Computed values

| Crystal | Symmetry | Case | Theory | Remark | Result | observed |
|---|---|---|---|---|---|---|
| Y2InN | #166 | - | LAK | - | volume 21.9 A^3/atom | - |
| K2YScTe4 | #10 | - | r²SCAN | doubtful | electron effective mass m* 0.64 m0 | - |
| LiCuS | #194 | - | r²SCAN | - | calculated E_g 1.40 eV | LiCuS (phase not stated): optical gap 2.5 eV (assuming forbidden direct transition, sputtered film, optical transmission and reflection) |
| indium(I) chloride | #63 | - | LDA | - | volume 25.6 A^3/atom | InCl (P213): volume 29.56 Å³/atom (diffraction) |
| barium gallate | #227 | - | GGA-PBEsol | - | directional harmonic mean hole mass ⟨1/m_h*⟩⁻¹ 1.834 m0; Hill-averaged shear modulus G_H 19.80 GPa; VRH Young's modulus 56.64 GPa; elastic constant C11 141.4 GPa; elastic constant C12 131.6 GPa; elastic constant C44 45.09 GPa | - |
| MgCdZn2S4 | Cm | - | HSE06 | - | volume 21.9 A^3/atom | - |
| ZnSnCl6 | #148 | - | GGA-PBEsol | - | ΔE_f -0.99 eV/atom | - |
| Li2Cu2TiS4 | #121 | - | HSE06 | - | calculated E_g 2.75 eV | - |
| TaAsSe | #57 | - | GGA-PBEsol | - | ρ 9.852 g/cm3; average distance from each atom to its closest neighbor 2.597 Å; lattice parameter a 6.324 Å; lattice constant b 7.100 Å; unit-cell parameter c 5.028 Å; ⟨d_NN⟩ (Se site, 3-fold coordination) 2.719 Å | - |
| LaTeF | #129 | - | B3PW91 | - | calculated E_g 1.75 eV | - |
| AlPSiS | P3m1 | - | rVV10 | - | ΔE_f -0.58 eV/atom | - |
| D022 NbAl3 | I4/mmm | -0.5% uniaxial strain along [100] | r²SCAN | - | unit-cell parameter c 8.582 Å; ρ 4.591 g/cm3; average distance from each atom to its closest neighbor 2.707 Å; shortest Nb nearest-neighbour distance 2.707 Å; maximum distance from Nb to its first-shell neighbors 2.880 Å; mean strain normal to the load axis 0.117 % | unstrained NbAl3 (DO22, I4/mmm): density 4.5 g/cm³ (approximate); unstrained NbAl3 (D0_22, I4/mmm): a = 3.841, c = 8.609 Å |
| AlB4N5 | #82 | at 8 GPa | GGA-PBEsol | without LO-TO splitting | maximum zone-center phonon frequency (no LO-TO splitting) 1057 cm^-1 | - |
| Nowotny–Juza lithium zinc phosphide | - | - | LDA | without LO-TO splitting | maximum zone-center phonon frequency (no LO-TO splitting) 390 cm^-1 | highest zone-centre phonon 363 cm⁻¹ (Raman scattering) |
| BeZnSe2 | #115 | - | PET-MAD-S 1.6 (machine-learned potential) | - | energy relative to the Pmn21 phase 3.91 meV atom⁻¹ | - |
| In2AlNP2 | #156 | - | HSE06 | - | Hill-averaged shear modulus G_H 42.17 GPa; VRH Young's modulus 109.4 GPa; elastic constant C11 151.3 GPa; elastic constant C12 57.48 GPa; elastic constant C13 51.58 GPa; elastic constant C33 189.7 GPa | - |
| LiTiPdTl | #216 | - | GGA-PBEsol | without LO-TO splitting | maximum zone-center phonon frequency (no LO-TO splitting) 380 cm^-1 | - |
| WIr | P4/mmm | - | r2SCAN+rVV10 | - | ρλ figure of merit for basal-plane transport 7.524 10⁻¹⁶ Ω m²; c-axis resistivity–mean free path product 10.11 10⁻¹⁶ Ω m² | - |
| FrAlS2 | #15 | - | r2SCAN+rVV10 | - | electron effective mass m* 0.29 m0 | - |
| ordered In0.75Ga0.25P0.25As0.75 | #38 | - | AM05 | doubtful: it includes the strain energy of another functional's geometry | ΔE_f -0.21 eV/atom | - |
| NbZrTa2Ge2 | #107 | - | PET-MAD-S 1.6 (machine-learned potential) | - | elastic constant C44 62.72 GPa; Poisson's ratio (Voigt–Reuss–Hill average) 0.372 | - |
| stannite CuZn2InS4 | - | +1.6% uniaxial strain along [110] | HSE06 | - | calculated E_g 2.03 eV | - |
| CaBiO2Cl | P21/m | - | r2SCAN+D3(BJ) | - | volume 19.4 A^3/atom | - |
| V3Ni | Pm-3n | - | HSE06 | doubtful: it includes the strain energy of another functional's geometry | ΔE_f -0.13 eV/atom | - |